{"formula": "rock-salt zinc(II) oxide", "xc": "PBE+D3(BJ)", "formation energy [eV/atom]": -1.44, "experiment": "ZnO (wurtzite, P63mc): formation enthalpy -350 kJ/mol (300 K)"}
{"formula": "TiS3 (titanium trisulfide)", "sg": "P21/m, no. 11", "xc": "PBE+D3(BJ)", "calculated smallest direct gap [eV]": 0.300, "experiment": "optical gap 1.0 eV (rounded literature value)"}
{"formula": "Nb3W2Mo", "sg": "P3m1, no. 156", "xc": "optB88-vdW", "density of states within about 0.2 eV of the Fermi level [states/eV per atom]": 0.608}
{"formula": "TiSiO4 (titanium orthosilicate)", "sg": "P2, no. 3", "xc": "B3LYP", "calculated band gap [eV]": 6.01}
{"formula": "Mn3Zn", "sg": "I4/mmm, no. 139", "xc": "DFT (PBEsol)", "magnetic moment [μB/atom]": 0.53}
{"formula": "Hf2Ti2NbN5", "sg": "Cm, no. 8", "case": "+2% uniaxial strain along [001]", "xc": "DFT (PBEsol)", "longest distance from N to its first shell of neighbours [Å]": 2.328, "mean transverse strain [%]": -0.413}
{"formula": "Cs2NaAlCl6", "sg": "Fm-3m, no. 225", "case": "-2% biaxial strain in the (001) plane", "xc": "PBE+D3(BJ)", "energy relative to the unstrained cell [meV/atom]": 3.983, "mean in-plane stress, positive in tension [GPa]": -1.122}
{"formula": "Pd3AuBiSn", "sg": "P3m1", "xc": "MACE-MPA-0 (machine-learned potential)", "elastic constant C44 [GPa]": 8.92, "Poisson's ratio (Hill average)": 0.450, "longitudinal speed of sound in a polycrystal [km/s]": 2.950, "transverse speed of sound in a polycrystal [km/s]": 0.890, "elastic Debye temperature [K]": 113.4}